Simulation summary

Ca2Gd3Bi3TeO13 (C2/m) was studied in r²SCAN, where its bulk modulus equals 45 GPa.
W₈BaK₇O₂₄ (Pm3̄m) was studied in r²SCAN, where its bulk modulus equals 223 GPa.
Within r²SCAN, Na₂N₂O₅ (C2) is found to have a bulk modulus of 23 GPa.
Within r²SCAN, SnAlLiSiN₄ (P2₁/c) is found to have a bulk modulus of 159 GPa.
Zr₈MnZnCa₆O₂₄ (R3) was studied in r²SCAN, where its bulk modulus equals 143 GPa.
Within r²SCAN, InTlF₄ (C2/c) is found to have a bulk modulus of 28 GPa.
PtEr (Pnma) was studied in r²SCAN, where its bulk modulus equals 118 GPa.
Within GGA-PBEsol, VTa₂B₆ (P6/mmm) is found to have a bulk modulus of 310 GPa.
Within r²SCAN, Ru₂FrP₂ (I4/mmm) is found to have a bulk modulus of 59 GPa.
Within GGA-PBEsol, Al₂Ti (C2/m) is found to have a bulk modulus of 115 GPa.
Within GGA-PBEsol, Cs2Rh2Cu4P5 (I4/mmm) is found to have a bulk modulus of 58 GPa.
Within r²SCAN, TlSe-type InTlSe₂ is found to have a bulk modulus of 28 GPa.
Pd₂HfLi (I4/mmm) was studied in r²SCAN, where its bulk modulus equals 132 GPa.
Measurements on AlAsO4 (trigonal, P3121) find a bulk modulus of 36 GPa. Within r²SCAN, AlAsO₄ (P4̄2₁m) is found to have a bulk modulus of 237 GPa.
CeGdSb2 (R-3m) was studied in r²SCAN, where its bulk modulus equals 56 GPa.
RbPb2BiSe4 (R-3m) was studied in r2SCAN+rVV10, where its bulk modulus equals 41 GPa.
Co₄NiTe₁₀ (C2/m) was studied in r²SCAN, where its bulk modulus equals 43 GPa.
Within r2SCAN+U, Fe₉O₁₀ (P1̄) is found to have a bulk modulus of 125 GPa.
Ga₅CoO₉ (C2/m) was studied in r²SCAN, where its bulk modulus equals 186 GPa.
Within r²SCAN, ReNb₁₁Si₂₄ (C222) is found to have a bulk modulus of 189 GPa.
In experiments on NiLaO3 (R-3c), the bulk modulus is 188 GPa (powder, room-temperature measurement). Within r²SCAN, NiLaO₃ (P2₁/m) is found to have a bulk modulus of 157 GPa.
Within r²SCAN, Ag₂CuTi (Pmmn) is found to have a bulk modulus of 123 GPa.
Within r²SCAN, cuspidine-type Al₂Gd₄O₉ is found to have a bulk modulus of 137 GPa.
Within r²SCAN, PdCo (P3̄m1) is found to have a bulk modulus of 187 GPa.